Li4Ge4AsP3 in R3m by DFT (LDA) (remark: doubtful: it includes the strain energy of another functional's geometry) => mixing energy relative to LiGeP and LiGeAs in the R3m structure 3.032 meV/atom
alpha-yttrium dicarbide, -1% isotropic strain within the (001) plane by DFT-r2SCAN => average DOS within approximately ±0.2 eV of the Fermi level 0.245 states/eV per atom, mean Fermi speed 9.577 10⁵ m/s, strain energy Es 2.373 meV/atom, average in-plane stress (tensile positive) -2.814 GPa
Ba2P in Pnnm by DFT-PBEsol => lowest Γ-point phonon frequency excluding acoustic modes (imaginary reported as negative) 14.34 cm^-1
LaZrAs2 in R-3m by MACE-MPA-0 (machine-learned potential) => Voigt–Reuss–Hill shear modulus 57.23 GPa, Hill-averaged Young's modulus 142.2 GPa, C11 156.4 GPa, C12 43.79 GPa, C13 69.03 GPa, C33 152.7 GPa
Ga3AlN4 in P-43m, +0.8% isotropic strain within the (001) plane by DD-r²SCANH => calculated band gap 4.0 eV; vs expt.: Al0.25Ga0.75N (alloy, amorphous): optical gap 4.1 eV (film, from transmission cutoff near 300 nm, UV-visible transmission)
RaInO6I in P312 by DFT-r2SCAN => a-axis length 5.459 Å, unit-cell parameter c 5.866 Å, mass density 6.183 g/cm^3, average nearest-neighbor distance 2.022 Å
KNaCdTe2 in I-4m2 by PET-OMAD-S (machine-learned potential) => average volume per atom 33 Å3/atom
HgTe in F-43m by DFT-r2SCAN => a-axis length 6.574 Å, mass density 7.671 g/cm^3, average nearest-neighbor distance 2.847 Å, minimum distance from Hg to its nearest neighbors 2.847 Å, distance from mercury to the furthest atom in its first coordination sphere 2.847 Å; vs expt.: a = 6.46 Å (coloradoite, cubic), density 8.12 g/cm³ (zincblende, 300 K)
Sn2GeSi in P3m1 by PET-OMAD-S (machine-learned potential) (remark: without LO-TO splitting) => highest Γ-point phonon frequency 320 cm^-1
KAuSe2 in P4/mbm, -1% isotropic strain within the (100) plane by DFT-r2SCAN => unit-cell parameter c 3.657 Å, mass density 5.924 g/cm^3, average nearest-neighbor distance 2.728 Å, minimum distance from K to its nearest neighbors 3.453 Å, distance from potassium to the furthest atom in its first coordination sphere 3.922 Å, strain perpendicular to the (100) plane 0.868 %; vs expt.: unstrained KAuSe2 (P4/mbm): a = 7.699, c = 3.665 Å (diffraction)
Mg2Pt in I4/mcm by TPSS (remark: doubtful) => average DOS within approximately ±0.2 eV of the Fermi level 0.246 states/eV per atom
In2Ga3AlSb6 in Pmm2 by PET-MAD-S 1.6 (machine-learned potential) => Voigt–Reuss–Hill shear modulus 25.25 GPa, Hill-averaged Young's modulus 64.00 GPa, Poisson's ratio (Voigt–Reuss–Hill average) 0.268, Vickers hardness (empirical model) 3.812 GPa, polycrystalline longitudinal elastic wave velocity vl 3.858 km s⁻¹, vt (polycrystal) 2.174 km s⁻¹
BaHgBiH in P4/nmm by mBEEF => average volume per atom 27 Å3/atom
Cs2MoOCl5 in I4mm by SCAN0 => net spin moment 0.1 μB per atom
Nb4MoWC2N4 in Cm by DFT (LDA) => average DOS within approximately ±0.4 eV of the Fermi level 0.207 states/eV per atom, mixing energy relative to Nb2WCN2 and Nb2MoCN2 in the Amm2 structure -1.310 meV/atom
BaGa2Se4 in Cccm by DFT-r2SCAN => relative permittivity εr (electronic contribution, averaged over directions) 5.364, directionally averaged long-wavelength refractive index 2.316